First-principles data

DFT (r2SCAN) predicts that an antimony-on-magnesium substitution in Cd<sub>2</sub>MgSe<sub>3</sub> (P2<sub>1</sub>) (1 in 4) has a total spin magnetic moment of the cell of 1 Bohr magnetons and a largest local spin magnetic moment μ<sub>spin</sub> of 0.298 Bohr magnetons.

DFT (LDA) predicts that a neutral antimony-site vacancy (site 2 of 2) in a sheet of GeSb<sub>2</sub>Se<sub>4</sub> (28-atom cell, from the pure elements) (remark: doubtful: it includes the strain energy of another functional's geometry) has a defect formation enthalpy ΔH<sub>f</sub> of 1.53 eV.

DFT (r2SCAN) predicts that a (110)-oriented In<sub>6</sub>CuAg surface (C2/m) (11.7 Å film) (remark: doubtful: it includes the strain energy of another functional's geometry) has a surface formation energy of 0.42 J/m^2.

DFT (PBE) gives Mn substituting for Cu in stannite Cu2ZnGeSe4 (I-42m) (1 in 8) (remark: doubtful: the moment doesn't fit the electron count, so bands are partly filled on this k-mesh) a total spin magnetic moment of the cell of 4.447 Bohr magnetons and a largest local spin magnetic moment μ<sub>spin</sub> of 3.979 Bohr magnetons.

DFT (PBE) gives rhombohedral AlBiO<sub>3</sub> a unit cell dimension a of 5.424 Å, a length of lattice vector c of 13.48 Å, a ρ of 8.237 g/cm3, a mean nearest-neighbour distance of 1.982 Å and a shortest nearest-neighbor distance of 1.895 Å. In the lab, it shows a = 5.375, c = 13.391 Å (powder) and a density of 8.201 g/cm³ (perovskite, from unit-cell volume).

DFT (r2SCAN) predicts that TaTiCN (R3m) has a density of states within about 0.2 eV of the Fermi energy of 0.327 states/eV per atom and a ⟨v<sub>F</sub>⟩ of 6.754 10⁵ m/s.

DFT (PBEsol) predicts that the (11-20) surface of CoPtCu (P3m1) (4.0 Å film) has a magnetic moment per atom of 0.78 μB/atom.

DFT (PBE) predicts that a (11-20)-oriented ZnCdMgO<sub>3</sub> surface (P3m1) (9.4 Å film) has an EA of 4.30 eV.

PBE+D3(BJ) gives a chlorine-on-tellurium substitution (site 3 of 5) in ordered Sb<sub>2</sub>S<sub>0.5</sub>Te<sub>2.5</sub> (P1) (1 in 15) a calculated gap between the highest occupied and lowest unoccupied levels of 0.000 eV.

DFT (PBE) gives Fe<sub>2</sub>MoTi (P4/mmm) (remark: without LO-TO splitting) a highest-frequency Γ mode without LO–TO splitting of 285 1/cm.

DFT (PBE) gives TlKCl<sub>2</sub> (P4/mmm) an average ε<sub>∞</sub> of 3.239 and a directionally averaged long-wavelength refractive index of 1.800.

GFN1-xTB (tight binding) predicts that a neutral germanium-site vacancy (site 4 of 4) in Ge<sub>4</sub>SnC<sub>3</sub> (P3m1) (32-atom cell) has a density of states within about 0.4 eV of the Fermi energy of 0.117 states/eV per atom.

DFT (LDA) predicts that PtAs (P6<sub>3</sub>/mmc) has a calculated electronic band gap of 0.00 eV.

DFT (PBEsol) gives a sulfur-on-nitrogen substitution in NbTaN (P4/nmm) (1 in 8) a substitutional energy of 2.21 eV.

DFT (r2SCAN) gives PdFeSi<sub>4</sub> (R-3m) a unit cell dimension a of 3.750 Å and a length of lattice vector c of 20.93 Å.

SevenNet-l3i5 (machine-learned potential) gives the (001) surface of W2MoSi6 (C222) (13.3 Å film) a surface formation energy of 1.36 J/m^2.

DFT (r2SCAN) predicts that a (110)-oriented InSb-I surface (6.9 Å film) has a surface formation energy of 0.47 J/m^2.

SCAN predicts that a (100)-oriented ordered Si<sub>0.5</sub>Sn<sub>0.5</sub> surface (Imm2) (8.4 Å film, hydrogen-capped) has a calculated smallest direct gap of 1.318 eV.

PET-MAD-S 1.6 (machine-learned potential) gives L10 GaTi a cell volume per atom of 15.5 Å³/atom.

DFT (PBE) gives neutral tellurium on the phosphorus site in a sheet of AsPTe<sub>3</sub> (30-atom cell) a work function Φ of 3.95 eV.

DFT (PBE) predicts that a gallium-on-germanium substitution (next to 1 Ge and 3 Sn) in ordered Ge<sub>0.75</sub>Sn<sub>0.25</sub> (P3m1) (1 in 27) has a unit cell dimension a of 4.209 Å, a length of lattice vector c of 7.002 Å, a ⟨d<sub>NN</sub>⟩ (dopant site, 4-fold coordination) of 2.580 Å and an atomic volume change ΔΩ/Ω<sub>0</sub> of -0.082 %.

DFT (PBE) gives a (0001)-cut slab of Rh<sub>3</sub>Si<sub>2</sub> (about 10 Å thick) a work function Φ of 4.56 eV.

DFT (LDA) predicts that a (11-20)-oriented hexagonal MoP surface (8.1 Å film) (remark: doubtful: it includes the strain energy of another functional's geometry) has a surface formation energy of 2.84 J/m^2.

PET-OMat-S (machine-learned potential) gives a (110)-oriented CuMnAl<sub>2</sub> surface (P4/mmm) (7.9 Å film) a surface formation energy of 1.50 J/m^2.